cotunnite-type SrH2 (Pnma); PET-OMat-S+D3(BJ) (machine-learned potential); cell volume per atom 14 Å³/atom; vs measured: volume 14.93 Å³/atom (293 K, diffraction)
Mg3Zn4O7 (magnesium zinc oxide) (R3m), R3m configuration, 29% heteroatomic pairs; GGA-PBEsol; cell volume per atom 12 Å³/atom
VWSi4 (vanadium tungsten silicide) (C2/m); SevenNet-0 (machine-learned potential); cell volume per atom 13 Å³/atom
Cu3As (copper arsenide) (I-43d); LDA; cell volume per atom 13 Å³/atom; vs measured: volume 13.91 Å³/atom (diffraction)
In2TeP (P4mm), at 1 GPa; GGA-PBEsol; cell volume per atom 25 Å³/atom
Al6P4SbAs (Pm); PET-MAD-S 1.6+D3(BJ) (machine-learned potential); cell volume per atom 22 Å³/atom
ScLaSi2O7 (C2); GGA-PBEsol; cell volume per atom 13 Å³/atom
ordered W0.5Mo0.5Al5 (P312), +1% [1-100] uniaxial strain; PET-MAD-S 1.6 (machine-learned potential); cell volume per atom 15 Å³/atom
Au2PbP2 (Cmcm); PET-OMAD-S (machine-learned potential); cell volume per atom 21 Å³/atom; vs measured: volume 20.64 Å³/atom (diffraction)
ordered Ta0.5Nb0.5P (C2); PET-OMat-S+D3(BJ) (machine-learned potential); cell volume per atom 16 Å³/atom
AlSb (F-43m), +1.2% biaxial strain in the (111) plane; GGA-PBE; cell volume per atom 31 Å³/atom; vs measured: unstrained AlSb (F-43m): volume 28.86 Å³/atom (diffraction)
AgZnBiS4 (silver zinc bismuth sulfide) (I-4), at 0.5 GPa; PET-MAD-S 1.6 (machine-learned potential); cell volume per atom 25 Å³/atom